{"formula": "orthorhombic perovskite potassium metaniobate", "xc": "DFT (r2SCAN)", "volume [Å³ per atom]": 13.0, "experiment": "volume = 12.94 Å³/atom (diffraction)"}
{"formula": "MgTi5", "sg": "P-6m2", "case": "at 10 GPa", "xc": "hybrid DFT (HSE06)", "volume [Å³ per atom]": 16.5}
{"formula": "rutile HfO2", "sg": "P42/mnm", "case": "at 2.5 GPa", "xc": "DFT-PBEsol", "volume [Å³ per atom]": 12.3, "experiment": "HfO2 (P21/c) at ambient pressure: volume = 11.53 Å³/atom (diffraction)"}
{"formula": "Ga3AlAs3Sb", "sg": "R3m", "xc": "DFT-PBEsol", "volume [Å³ per atom]": 24.2}
{"formula": "monoclinic Hf2 S1 Se5 Zr1", "sg": "Cm, No. 8", "xc": "mBEEF", "volume [Å³ per atom]": 25.7}
{"formula": "monoclinic As1 H4 Sb3 Sr4", "sg": "Cm, No. 8", "xc": "DFT-PBEsol", "volume [Å³ per atom]": 24.1}
{"formula": "orthorhombic Cs1 O2 Rb1", "sg": "C222₁, No. 20", "xc": "DFT (r2SCAN)", "volume [Å³ per atom]": 24.2}
{"formula": "tetragonal AgInTe₂ (silver indium ditelluride)", "sg": "I4̄2d, No. 122", "xc": "PBEsol+D3(BJ)", "volume [Å³ per atom]": 31.8, "experiment": "volume = 33.02 Å³/atom (diffraction)"}